crystal & symmetry & case & measured & functional & remark & result \\
\hline
C54 Si2Ti & - & Ga_Si defect, dopant: Ga, 4.17% & - & DFT-PBE & - & N(E) within ~0.4 eV of EF 0.393 states/eV per atom \\
wurtzite AlN(10-10) slab & - & 5.4 Å thick film & AlN (wurtzite, P63mc): electron affinity 1.9 eV (298 K) & DFT-PBE & - & EA 3.02 eV \\
indium gallium sulfide (InGaS2) & P-3m1 & 2D slab, layer number N = 1 & - & PBE+D3(BJ) & doubtful & valence band maximum below the vacuum level 6.26 eV \\
A-type O3Y2(11-20) slab & P-3m1 & 5.5 Å thick film & - & DFT-PBE & - & valence band maximum below the vacuum level 3.84 eV \\
MnP-type NiSi(001) slab & Pnma & 11.0 Å thick film & - & RPBE & - & N(E) within ~0.2 eV of EF 0.375 states/eV per atom \\
rhombohedral Bi2Te3 & R-3m & 2D slab, layer number N = 1 & Bi2Te3 (rhombohedral tetradymite, R-3m): band gap 0.14 eV (film, 10 layers, 300 K, ARPES) & PBEsol+D3(BJ) & - & computed bandgap 0.91 eV \\
strontium hafnium oxide (SrHfO3) & Pnma & neutral v_O defect (site 1 of 2), 40-atom supercell, referenced to the pure elements & - & SevenNet-0+D3(BJ) (machine-learned potential) & - & E_form 7.91 eV \\
calcium titanium tin oxide (Ca2TiSnO6) & P4/mmm & - & - & DFT-HSE06 & - & computed bandgap 4.52 eV \\
Ga5AlSb2As4 & P1 & - & - & MACE-MPA-0+D3(BJ) (machine-learned potential) & - & arithmetic mean of the Voigt and Reuss shear moduli 30.33 GPa; Hill Young's modulus EH 78.57 GPa; maximum zone-centre vibrational frequency of the computational cell 340.0 1/cm; E_mix (ref. Ga5AlSb6 and Ga5AlAs6, both C222) 17.06 meV/atom; isotropic Poisson ratio (VRH) 0.295; Vickers hardness (empirical model) 4.580 GPa \\
hexagonal Laves phase Os2Y & - & Sc_Y defect, dopant: Sc, 8.33% & - & DFT-r2SCAN & - & N(E) within ~0.4 eV of EF 0.869 states/eV per atom \\
cadmium zinc oxide (CdZnO2) & R3m & (11-20)-oriented surface, 3.4 Å thick film & - & PBEsol+D3 & - & valence band maximum below the vacuum level 5.36 eV \\
intermetallic Ag2CuSn & Pmm2 & Au_Cu defect, dopant: Au, 25% & - & DFT-r2SCAN & - & unit-cell edge length a 4.675 Å; b-axis length 5.999 Å; lattice parameter c 5.052 Å; average of the 12 shortest interatomic distances from the doping site 2.952 Å; volume change per atom 2.248 % \\
InAlO3 & Cc & (010) surface, 12.3 Å film & - & DFT-PBEsol & - & valence band maximum below the vacuum level 6.54 eV \\
L11 CuPt(10-10) slab & - & 5.5 Å thick film & - & DFT-PBE & - & computed bandgap 0.00 eV \\
huntite-type YFe3B4O12 & R32 & N substituting for O (site 3 of 3), 8.33% N & - & DFT-PBE & not the ground state & cell spin magnetic moment 13.93 Bohr magnetons; largest on-site spin moment 4.066 Bohr magnetons \\
aluminum scandium nitride (AlSc2N3) & I4/mmm & - & - & DFT-PBE & - & unit-cell edge length a 3.129 Å; lattice parameter c 13.07 Å \\